DFT results

At the GGA-PBEsol level, orthorhombic HfSn2SiO8 (Cmmm) (+3% (001) biaxial strain, out-of-plane dimension fixed) shows a directionally averaged hole effective mass (harmonic mean) of 1.900 m_e, an energy relative to the unstrained structure of 24.48 meV per atom and a half-trace of the in-plane stress tensor (compression negative) of 11.25 GPa. At the DFT-LDA level, trigonal InAl4PN6 (P3m1) (lattice fixed to that of InAl4BN6) shows a density of states within about 0.4 eV of the Fermi energy of 0.102 states/eV per atom. According to GGA-PBE, orthorhombic Na3HfF8 (Cmcm) ((010) biaxial strain, ε = -4.5%) has a volume of 14.9 Å3/atom. According to LAK, ZrGePbO6 (P2) has an average electron effective mass of 1.40 m_e. According to SevenNet-0 (machine-learned potential), ZnMnS2 (R3m) (remark: not the ground state) has a bulk modulus B0 of 64 GPa. According to PET-MAD-S 1.6 (machine-learned potential), hexagonal Na6SbBi (P-6m2) has a formation energy from the elements of -0.54 eV/atom. Experimentally, unstrained LiF (Fm-3m) has a volume of 8.17 Å³/atom (diffraction). According to PET-OMAD-S (machine-learned potential), LiF (Fm-3m) (+1% biaxial strain in the (001) plane) has a volume of 8.1 Å3/atom. At the MACE-MPA-0 (machine-learned potential) level, rhombohedral ordered MgSe0.2Te0.8 (R3m) shows a formation energy from the elements of -0.96 eV/atom. At the PET-OMAD-S (machine-learned potential) level, monoclinic TaTi3Si3Ge (Pm) (remark: without LO-TO splitting) shows a maximum zone-center phonon frequency (no LO-TO splitting) of 454 cm-1. At the GGA-PBEsol level, HfZr5N6 (C2/m) (+1.5% biaxial strain in the (010) plane) shows a volume of 12.0 Å3/atom. According to PBE+D3, Ga6N5P (P3m1) has a volume of 12.8 Å3/atom. At the r2SCAN meta-GGA level, orthorhombic ScFe3Pt3P4 (Amm2) (collinear AFM, moments changing sign from one (001) plane to the next) (remark: doubtful: it includes the strain energy of another functional's geometry) shows a relative energy vs. the run started from ferromagnetic order of 1.39 meV per Fe atom. At the r2SCAN meta-GGA level, hexagonal CuIn2SnO6 (P-6m2) (lattice fixed to that of CdIn2SnO6) shows a total magnetic moment per atom of 0.13 μB per atom. According to GFN1-xTB (tight binding), monoclinic ordered InP0.75As0.25 (Cm) has a volume of 26.9 Å3/atom. According to PET-MAD-S 1.6+D3(BJ) (machine-learned potential), ilmenite-type MgSnO3 (R-3) has a c44 of 82.19 GPa, a ν (Hill average) of 0.269, a longitudinal sound velocity vl (polycrystalline) of 7.042 km s⁻¹, a transverse sound velocity vt of the polycrystalline aggregate of 3.959 km s⁻¹ and a Debye temperature from elastic constants of 586.5 K. At the r2SCAN+D3(BJ) level, tetragonal ordered ZnS0.5Se0.5 (P-4m2) shows a G_VRH of 33.55 GPa, a VRH Young's modulus of 87.64 GPa, a c11 of 129.9 GPa, a c12 of 35.06 GPa and a c13 of 61.77 GPa. According to SevenNet-l3i5 (machine-learned potential), tetragonal Ni4AgCuSn2 (P4/mmm) (remark: doubtful: it relaxed to a cell whose proportions differ from the given one's by over 8%; without LO-TO splitting) has a maximum zone-center phonon frequency (no LO-TO splitting) of 228 cm-1. According to AM05, tetragonal MnFe2Co9 (P4/mmm) has a density of states within about 0.4 eV of the Fermi energy of 1.368 states/eV per atom, a DOS spin polarization near EF of -34.65 % and a largest atomic spin magnetic moment of 2.588 Bohr magnetons. According to DFT-LDA, BaMn2SnO6 (P4/mmm) (at 1.5 GPa) has a total magnetic moment per atom of 0.59 μB per atom. At the HSE06 hybrid DFT level, orthorhombic Na2Ge2Se5 (Cmcm) (-0.8% [010] uniaxial strain) shows a theoretical band gap Eg of 2.64 eV. In experiments on unstrained InSb (F-43m), the volume is 33.85 Å³/atom (diffraction). According to PET-MAD-S 1.6 (machine-learned potential), β-tin-type InSb ((001) biaxial strain, ε = -0.8%) has a volume of 27.3 Å3/atom. Experiment gives Al2O3 (R-3c) a shear modulus of 160 GPa (ceramic, density 3.9 g/cm3) and a transverse speed of sound of 6.39 km/s (ceramic, 99.6% dense, ultrasonic interferometry). Experiment gives Al2O3 (phase not stated) a Young's modulus of 380 GPa (whisker), a Poisson's ratio of 0.25 (298 K, approximate, typical value) and a longitudinal speed of sound of 11 km/s. According to CHGNet 0.3.0 (machine-learned potential), rhombohedral Al2O3 (R-3) has a G_VRH of 97.37 GPa, a VRH Young's modulus of 243.9 GPa, a total-energy difference E − E_C2/m of 53.64 meV per atom, a ν (Hill average) of 0.253, a longitudinal sound velocity vl (polycrystalline) of 8.945 km s⁻¹ and a transverse sound velocity vt of the polycrystalline aggregate of 5.145 km s⁻¹. According to optB88-vdW, Bi2Sb2S3Se3 (R3m) (at 3 GPa) has a volume of 25.9 Å3/atom. According to GGA-PBEsol, trigonal ordered Mg0.5Zn0.5Te (P3m1) ((0001) biaxial strain, ε = -2.4%) has an average electron effective mass of 0.12 m_e. At the DFT-LDA level, a 2D sheet of BiSbTe3 shows a unit-cell edge length a of 4.260 Å, a b-axis length of 7.400 Å, an average distance from each atom to its closest neighbor of 3.008 Å and an out-of-plane distance between the outermost atoms of 7.438 Å. According to r2SCAN+rVV10, Ba2SrCaTi4O12 (I4/mmm) (+1% biaxial strain in the (110) plane) has a volume of 12.3 Å3/atom. According to GGA-PBE, tetragonal V2N (I41/amd) (+3.38% [110]/[001] shear strain) has a density of states within about 0.2 eV of the Fermi energy of 0.878 states/eV per atom. According to GFN1-xTB (tight binding), 3C-SiC (F-43m) ((111) biaxial strain, ε = -0.5%) has an energy relative to the unstrained structure of 0.865 meV per atom and a half-trace of the in-plane stress tensor (compression negative) of -2.507 GPa. In the lab, SrSnO3 (Pnma) shows a volume of 13.07 Å³/atom (diffraction). At the GGA-PBE level, cubic perovskite SrSnO3 shows a volume of 14.1 Å3/atom. According to PET-MAD-S 1.6 (machine-learned potential), tetragonal PbCdH4 (P4/mmm) has a lowest optical-branch frequency at the BZ center (negative for an imaginary mode) of -567.2 cm-1. At the PBE+D3(BJ) level, trigonal ordered Na0.5Li0.5Te0.25Se0.75 (P3m1) (under 1 GPa) shows a volume of 22.2 Å3/atom. Experimentally, unstrained BaTiO3 (tetragonal, P4mm) has a smallest direct gap of 3.05 eV (single crystal, 298 K, from k^2 extrapolation, optical absorption edge). At the GW (G0W0 from PBE) level, tetragonal perovskite BaTiO3 ((001) biaxial strain, ε = +1.5%) shows a theoretical Eg^dir of 3.674 eV.